{"compound": "Pt2PdNiGe4", "space_group": "Pm, #6", "system": "uniaxial strain ∥ [001]: -3%", "method": "DFT-PBEsol", "volume [Å³/atom]": 15.2}
{"compound": "Ba2LaNbO6", "space_group": "C2/m, #12", "method": "PET-OMAD-S+D3(BJ) (machine-learned potential)", "volume [Å³/atom]": 15.7, "lab value": "volume 15.61 Å³/atom (300 K, diffraction)"}
{"compound": "Ba2CuTeO6", "space_group": "I4/mmm, #139", "method": "MACE-MPA-0 (machine-learned potential)", "remark": "doubtful: it relaxed to a cell whose proportions differ from the given one's by over 8%", "volume [Å³/atom]": 14.5, "lab value": "Ba2CuTeO6 (I4/m): volume 13.50 Å³/atom (diffraction)"}
{"compound": "TiMo", "space_group": "Pm-3m, #221", "method": "DFT-PBEsol", "volume [Å³/atom]": 15.3}